DFT results

Compound	Space group	System	Theory	Remark	Result	measured
rhombohedral magnesium germanium nitride (MgGeN2)	R-3m, rhombohedral	-	DFT-r2SCAN	-	mean atomic volume 9.4 Å^3/atom	-
orthorhombic In2NiAg3Au2	Amm2, orthorhombic	-	DFT-PBEsol	-	mean atomic volume 16.9 Å^3/atom	-
La2NiTiO6	R-3	-	DFT-HSE06	not the ground state	ΔEf -3.13 eV per atom	-
orthorhombic Tl2Te5	Cmc21, orthorhombic	-	DFT (LDA)	doubtful: it includes the strain energy of another functional's geometry	ΔEf -0.01 eV per atom	-
tetragonal GeS2	I-42d	-	B3PW91	-	calculated minimum vertical band gap 4.209 eV	-
Al6Se5S	P3m1	-3% biaxial strain in the (0001) plane	DD-PBE0	-	calculated minimum vertical band gap 3.347 eV	-
monoclinic Co6PdPtSi4	Pm, monoclinic	-	r2SCAN+rVV10	-	density of electronic states g(E) within roughly 0.4 eV on either side of the Fermi level 0.480 states/eV per atom; degree of spin polarisation around EF -35.83 %; max. atomic spin moment ms 1.348 Bohr magnetons	-
Ac2OH4	R-3m	-	TM	-	average electron effective mass 1.28 m_0	-
C18H10S4	P-1	at 8 GPa	r2SCAN+D3(BJ)	-	longest S bond length in the first coordination shell 1.741 angstrom; volumetric change -24.40 %	-
tetragonal BaSrAs	I4/mmm, tetragonal	-	mTASK	-	density of electronic states g(E) within roughly 0.2 eV on either side of the Fermi level 0.267 states/eV per atom	-
1T-zirconium diselenide	-	at 0.5 GPa	r2SCAN+D3(BJ)+SOC	-	calculated minimum vertical band gap 1.157 eV	ZrSe2 (P-3m1) at ambient pressure: smallest direct gap = 1.61 eV
CsMnVF6	P-31m	-	DFT-r2SCAN	doubtful	density of electronic states g(E) within roughly 0.4 eV on either side of the Fermi level 0.434 states/eV per atom; configurational energy (P312 ordering taken as zero) 39.63 meV/atom	-
orthorhombic Zn2PN3	Cmce, orthorhombic	-	DD-PBE0	-	calculated minimum vertical band gap 2.891 eV; median energy of optical transitions 8.734 eV	-
orthorhombic In2SnGeGa2Se6	Amm2, orthorhombic	+0.75% biaxial strain in the (001) plane	HSE12s	-	calculated bandgap energy 0.00 eV	-
monoclinic Zn2Pb3Te5	Cm, monoclinic	-	DFT-HSE06	-	calculated bandgap energy 0.66 eV	-
triclinic C16H22Br6F2N2Sn	P-1, triclinic	-	DFT (LDA)	-	ΔEf -0.40 eV per atom	-
trigonal Hg2Cd2STe3	P3m1, trigonal	+0.5% biaxial strain in the (0001) plane	DFT-r2SCAN	-	strain energy 0.372 meV/atom; mean in-plane normal stress in the tension-positive convention 0.360 GPa	-
monoclinic ordered GeSe0.25Te0.75	Cm, monoclinic	-2.4% biaxial strain in the (001) plane	SG4	-	mean atomic volume 24.1 Å^3/atom	-
manganese aluminum boride MAB phase	-	-	optPBE-vdW	-	mean atomic volume 9.1 Å^3/atom	volume = 9.35 Å³/atom (diffraction)
tetragonal MoHf4Ge3	I4/mcm, tetragonal	-	DFT-PBEsol	-	lowest zone-center optical phonon frequency (negative if imaginary) 76.73 cm⁻¹	-
monoclinic Ni2Mg2Si3	C2/m, monoclinic	-	DFT-r2SCAN	-	ΔEf -0.35 eV per atom	-
trigonal ordered Hf0.5Zr0.5Cr2	P-3m1, trigonal	-	PBEsol+DMFT	-	calculated bandgap energy 0.00 eV	-
orthorhombic ZnHg2SSe2	Cmc21, orthorhombic	-	GW (G₀W₀@r2SCAN)	-	calculated bandgap energy 0.54 eV	-
triclinic Ga2Zn3CdAg2S8	P1, triclinic	at 4 GPa	DFT (LDA)	-	calculated bandgap energy 1.64 eV	-
trigonal Co7Cu2Ru3	P3m1, trigonal	-	DFT-PBEsol	-	net magnetic moment μ 0.84 μB/atom	-
hexagonal ruthenium disulfide (RuS2)	P63/mmc, hexagonal	-	DFT-HSE06	-	calculated bandgap energy 0.00 eV	RuS2 (Pa-3): band gap = 1.22 eV (single crystal, optical absorption)
cubic AuScSr2O6	Fm-3m, cubic	-	DFT (LDA)	doubtful	hole conductivity effective mass (directional harmonic mean) 2.282 m_0	-
Pb2Ca2SbBiSe	I4mm	-	MS1	doubtful: it includes the strain energy of another functional's geometry	ΔEf -0.58 eV per atom	-
cubic silica (SiO2)	Fd-3m, cubic	-	DFT-r2SCAN	-	mean atomic volume 16.9 Å^3/atom	volume = 15.04 Å³/atom (diffraction)
monoclinic lithium orthovanadate (Li3VO4)	P2/c, monoclinic	-	DFT-r2SCAN	-	calculated bandgap energy 2.51 eV	Li3VO4 (Pmn21): optical gap = 3.87 eV (single crystal, UV-visible transmission edge)
rhombohedral GaYB2O6	R-3, rhombohedral	-	DFT-r2SCAN	-	ΔEf -2.89 eV per atom	-
rhombohedral GeSi4C2	R3m, rhombohedral	+0.5% biaxial strain in the (0001) plane	DFT-PBEsol	-	density of electronic states g(E) within roughly 0.4 eV on either side of the Fermi level 0.204 states/eV per atom; strain energy 0.174 meV/atom; mean in-plane normal stress in the tension-positive convention 0.583 GPa	-